First-principles data

| Crystal | Space group | Case | Functional | Remark | Result | expt. |
|---|---|---|---|---|---|---|
| Mn3Pt8Ni12Si6 | Fm-3m | - | DFT-PBE | - | formation energy -0.4 eV/atom | - |
| InGaPSb | No. 160 | - | optB88-vdW | - | bulk modulus 51 GPa | - |
| HgCd₄Te₅ | No. 82 | - | PET-OMat-S (machine-learned potential) | - | volume 36 Å³/atom | - |
| WMoO6 | P21/m | - | DFT-PBEsol | - | lowest optical phonon at the zone centre (negative if imaginary) -613.2 cm⁻¹ | - |
| Ti3W3C2N4 | P3m1 | - | MACE-MPA-0 (machine-learned potential) | without LO-TO splitting | highest zone-center phonon 598 cm-1 | - |
| TaNb₃N₄ | No. 187 | - | DFT-PBEsol | - | formation energy -1.4 eV/atom | - |
| GaAl3P3As | R3m | +1.2% uniaxial strain along [0001] | MACE-MPA-0 (machine-learned potential) | - | volume 21 Å³/atom | - |
| RuCo2Ni2Si10 | R-3m | +2% biaxial strain in the (0001) plane | DFT-PBE | - | density of states within about 0.4 eV of the Fermi level 0.298 states/eV per atom | - |
| rock-salt HfN | Fm-3m | - | DFT-PBE | without LO-TO splitting | highest zone-center phonon 490 cm-1 | - |
| TaWMo₂N₄ | No. 25 | - | DFT-PBE | - | volume 10 Å³/atom | - |
| lutetium sesquioxide (Lu₂O₃) | No. 167 | - | DFT-PBEsol | - | calculated band gap 3.9 eV | Lu2O3 (Ia-3): band gap 5.5 eV |
| nickel (Ni) | - | - | DFT-PBEsol | - | elastic constant C12 185.8 GPa; elastic constant C44 153.0 GPa; largest spin moment on one atom 0.708 μB | C12 147.3 GPa (cubic, single crystal, 298 K), C44 118.5 GPa (298 K), ordered moment 0.62 μB (for Ni, neutron scattering) |
| ScNbO4 | P-4m2 | - | AM05 | - | volume 10 Å³/atom | - |
| W₂Mo₂SeTe₇ | No. 156 | +2.4% shear strain between [1-100] and [0001] | rev-vdW-DF2 | - | mean distance to the nearest neighbour 2.708 Å; shortest distance from Te to its first shell of neighbours 2.729 Å; longest distance from Te to its first shell of neighbours 2.748 Å | - |
| CuAu-ordered GaInSb₂ | - | - | DFT-r2SCAN | - | volume 32 Å³/atom | - |
| Ni₄Si₃Ge | No. 6 | +3% uniaxial strain along [100], other dimensions held | GFN1-xTB (tight binding) | doubtful: it relaxed to a cell whose proportions differ from the given one's by over 8% | energy relative to the unstrained cell 5.625 meV/atom; uniaxial stress, positive in tension 4.005 GPa | - |
| Ba₂LaNbO₆ | No. 12 | -1.6% biaxial strain in the (010) plane | DFT-r2SCAN | doubtful | hole mass (harmonic mean over directions) 1.488 m_e | - |
| Mg2HgSeTe2 | P3m1 | - | SevenNet-0 (machine-learned potential) | - | bulk modulus 36 GPa | - |
| titanium(IV) oxide (TiO₂) | No. 180 | -2% biaxial strain in the (10-10) plane | GLLB-SC | - | electron effective mass 1.45 m_e | unstrained TiO2 (anatase, I41/amd): electron mass 1 m_e (approximate) |
| Mg₄TeO₇ | No. 216 | -3.6% biaxial strain in the (001) plane, other dimensions held | PET-OMat-S (machine-learned potential) | - | energy relative to the unstrained cell 29.04 meV/atom; mean in-plane stress, positive in tension -10.28 GPa | - |
| NbSiC₂ | No. 156 | +0.75% uniaxial strain along [1-100] | DFT-PBEsol | - | lattice constant a 3.213 Å; lattice constant c 10.92 Å; density 4.958 g/cm³; mean distance to the nearest neighbour 1.963 Å; shortest distance from Nb to its first shell of neighbours 2.015 Å; longest distance from Nb to its first shell of neighbours 2.169 Å | - |
| CuSiP₂ | No. 122 | +2.4% biaxial strain in the (001) plane, other dimensions held | DFT (LDA) | - | density of states within about 0.2 eV of the Fermi level 0.573 states/eV per atom | - |
| Ta₂S₅ | No. 59 | - | DFT-PBE | doubtful: it relaxed to a cell whose proportions differ from the given one's by over 8% | electron effective mass 0.80 m_e | - |
| In₂SeS | No. 164 | - | PBE+D3(BJ) | without LO-TO splitting | highest zone-center phonon 273 cm-1 | - |